Simulation summary

DFT (LDA) predicts that B₂Rb₂S₅Se (P2₁) has a volume of 22.2 Å³ per atom. DFT-PBE predicts that Cl₃FH₂In₂ (Fmmm) has a volume of 22.6 Å³ per atom. DFT-r2SCAN gives NiSeTe (P3m1) a volume of 20.6 Å³ per atom. SevenNet-0 (machine-learned potential) gives Al₄La₃O₁₂Y (Im3̄m) a volume of 10.9 Å³ per atom. MACE-MPA-0+D3(BJ) (machine-learned potential) gives Ca₃MgSi₂ (Pn3̄m) a volume of 27.1 Å³ per atom. DFT (LDA) predicts that BeO₂Zn (P3m1) has a volume of 9.0 Å³ per atom. Experiment gives MnPtSb (F-43m) a volume of 19.96 Å³/atom (diffraction). DFT-PBE gives half-Heusler MnPtSb a volume of 20.1 Å³ per atom. DFT-PBEsol predicts that GeO₇Sc₂Si (Cm) has a volume of 11.9 Å³ per atom. SevenNet-0 (machine-learned potential) predicts that HfO₄Zr (P2₁/m) has a volume of 11.5 Å³ per atom. SevenNet-0 (machine-learned potential) predicts that CuSnO2 (I4mm) has a volume of 15.6 Å³ per atom. In the lab, O2Si (Cc) shows a volume of 14.74 Å³/atom (diffraction). DFT-PBE gives O₂Si (Cc) a volume of 15.7 Å³ per atom. SevenNet-l3i5 (machine-learned potential) predicts that GeO₄Si (C2) has a volume of 17.3 Å³ per atom. rev-vdW-DF2 gives MoSeTe (P3̄m1) a volume of 22.9 Å³ per atom. Experimentally, SnSe (Fm-3m) has a volume of 27.27 Å³/atom (diffraction). DFT-r2SCAN gives rock-salt SnSe (Fm-3m) a volume of 27.1 Å³ per atom. DFT-PBEsol predicts that Au₃PS₃ (R3c) has a volume of 20.3 Å³ per atom. TPSS predicts that Sc2InGaO6 (R3) has a volume of 11.6 Å³ per atom.